Calculated properties

| crystal | symmetry | case | method | remark | result | experimental value |
|---|---|---|---|---|---|---|
| monoclinic In₂GaAl₃P₃As₃ | Cm, monoclinic | - | HSE | - | theoretical min. direct gap 2.167 eV | - |
| trigonal GaAl₂N₃ | P3m1, trigonal | ordering with P3m1 symmetry, 17% of pairs unlike | PET-MAD-S 1.6 (machine-learned potential) | - | formation energy per atom -1.32 eV per atom | - |
| AlAs | - | (001) in-plane biaxial strain of -1% | r²SCAN | - | atomic volume 22.6 Å³ per atom | unstrained AlAs (F-43m): volume 22.67 Å³/atom (diffraction) |
| Nb5C6 | P63/mcm | +1.8% shear strain between [11-20] and [0001] | r²SCAN | - | average nearest-neighbor distance 2.193 angstrom; shortest bond length from Nb to its first coordination sphere 2.185 angstrom; largest Nb–ligand distance in the first coordination shell 2.242 angstrom | - |
| FeTe | Cmcm | - | rSCAN | - | theoretical VBM–CBM gap 0.00 eV | - |
| monoclinic PtNi₃GeSi₃ | Pm, monoclinic | +2% biaxial strain in (010), no Poisson relaxation | GGA-PBEsol | - | N(E) within ~0.2 eV of EF 0.336 states/eV per atom | - |
| tetragonal ordered Hf₀.₅Zr₀.₅GeO₄ | I4̄, tetragonal | - | GGA-PBEsol | - | electron effective mass m* 0.83 m0 | - |
| bcc Fe | Im-3m | - | SevenNet-l3i5 (machine-learned potential) | - | atomic volume 11.5 Å³ per atom | volume 11.78 Å³/atom (298 K, diffraction) |
| trigonal AlIn₂N₃ | P3̄m1, trigonal | in the AlSc₂N₃ lattice | PET-OMat-S+D3(BJ) (machine-learned potential) | without LO-TO splitting | top zone-centre optical mode 682 1/cm | - |
| tetragonal ordered Hf₀.₅Ti₀.₅O₂ | I4̄m2, tetragonal | shear strain of +1.5% between the [110] and [001] directions | HSEsol | doubtful: the cells may differ in a second way, such as a distortion that only some of them made, so their differences needn't come from the stated change | theoretical min. direct gap 4.318 eV | - |
| monoclinic Zr₂CN | C2/m, monoclinic | -2.4% strain applied along the [010] axis | LDA | - | atomic volume 11.9 Å³ per atom | - |
| Ruddlesden-Popper Ba₃Zr₂S₇ | I4/mmm, tetragonal | - | GGA-PBEsol | - | atomic volume 26.1 Å³ per atom | volume 26.55 Å³/atom (295 K, diffraction) |
| trigonal MgPbSSe | P3m1, trigonal | - | LDA | - | elastic stiffness c44 -18.16 GPa | - |
| rhombohedral ordered Cs₁.₅Rb₀.₅LiInF₆ | R3m, rhombohedral | - | GGA-PBEsol | - | formation energy per atom -2.77 eV per atom | - |
| L10 PtPd | - | (001) in-plane biaxial strain of -1.5% | vdW-DF-C09 | - | N(E) within ~0.2 eV of EF 1.811 states/eV per atom; energy difference ΔE with respect to the unstrained lattice 5.931 meV per atom; mean in-plane normal stress in the tension-positive convention -3.714 GPa | - |
| trigonal YLuO₃ | P3m1, trigonal | +2.4% strain applied along the [0001] axis | GGA-PBEsol | - | wavenumber of the lowest-lying optical phonon at the Brillouin zone centre (negative if imaginary) 118.4 1/cm; mean clamped-ion dielectric constant 4.420; long-wavelength refractive index n∞ averaged over polarisation directions 2.102; Δn (ne − no) -0.050 | - |
| tetragonal Fe₂Pt₂Co₃ | I4/mmm, tetragonal | (100) in-plane biaxial strain of +3% | GGA-PBE | - | theoretical VBM–CBM gap 0.00 eV | - |
| triclinic NaMnO₂ | P1̄, triclinic | - | SCAN | - | theoretical VBM–CBM gap 2.36 eV | - |
| tetragonal ReMn₃Zn₄ | P4/mmm, tetragonal | - | GGA-PBE | - | net spin moment 1.20 Bohr magnetons per atom | - |
| tetragonal ZrNbN₂ | I4₁/amd, tetragonal | (001) in-plane biaxial strain of +3% | LDA | - | atomic volume 11.5 Å³ per atom | - |
| Ga3AlN2As2 | Cmm2 | +0.5% biaxial strain in the (001) plane | GGA-PBEsol | - | atomic volume 16.3 Å³ per atom | - |
| hexagonal InNbS₄ | P6̄m2, hexagonal | +1% strain applied along the [112̄0] axis | PBE+D3(BJ) | - | N(E) within ~0.2 eV of EF 0.993 states/eV per atom; energy difference ΔE with respect to the unstrained lattice 0.429 meV per atom; uniaxial stress (+ tensile, − compressive) 0.663 GPa | - |
| hexagonal BP | P6₃/mmc, hexagonal | - | optB88-vdW | - | arithmetic mean of the Voigt and Reuss shear moduli 47.30 GPa; Hill Young's modulus EH 116.2 GPa; elastic stiffness c11 398.2 GPa; elastic stiffness c12 103.7 GPa; elastic stiffness c13 0.01 GPa; elastic stiffness c33 30.82 GPa | BP (F-43m): shear modulus 136 GPa, Young's modulus 324 GPa |
| γ-CuBr | - | - | PET-OMat-S (machine-learned potential) | - | arithmetic mean of the Voigt and Reuss shear moduli 12.43 GPa; Hill Young's modulus EH 34.13 GPa; elastic stiffness c11 53.81 GPa; elastic stiffness c12 40.33 GPa; elastic stiffness c44 18.70 GPa; Poisson's ratio (Voigt–Reuss–Hill average) 0.373 | C11 43.5 GPa, C12 34.9 GPa, C44 14.7 GPa |
| Na4MnF7 | I-4m2 | - | r²SCAN | - | net spin moment 0.00 Bohr magnetons per atom | - |
| monoclinic CoAuAs₂S₂ | P2₁, monoclinic | (010) in-plane biaxial strain of +3% | optB88-vdW | - | N(E) within ~0.4 eV of EF 0.550 states/eV per atom | - |
| SrLa2TiO6 | R32 | - | r²SCAN | doubtful: it includes the strain energy of another functional's geometry | formation energy per atom -3.23 eV per atom | - |
| monoclinic LiNbO₃ | P2₁/c, monoclinic | +3% strain applied along the [010] axis | PET-MAD-S 1.6 (machine-learned potential) | - | atomic volume 12.0 Å³ per atom | unstrained LiNbO3 (R3c): volume 10.61 Å³/atom (293 K, diffraction) |
| monoclinic WMoN₃F₃ | Cm, monoclinic | (100) in-plane biaxial strain of -1.2% | GGA-PBEsol | - | N(E) within ~0.2 eV of EF 0.388 states/eV per atom; energy difference ΔE with respect to the unstrained lattice 4.476 meV per atom; mean in-plane normal stress in the tension-positive convention -3.479 GPa | - |
| trigonal WSSe | P3̄m1, trigonal | - | GFN1-xTB (tight binding) | - | bulk modulus 59 GPa | - |
| tetragonal MgGeO₃ | P4mm, tetragonal | - | vdW-DF | - | electron effective mass m* 0.24 m0 | - |
| rock-salt HfN | Fm-3m | -3% uniaxial strain along [001], other dimensions held | GGA-PBE | - | N(E) within ~0.2 eV of EF 0.293 states/eV per atom; mean carrier speed at the Fermi energy 11.00 10⁵ m/s; uniaxial stress (+ tensile, − compressive) -20.54 GPa | - |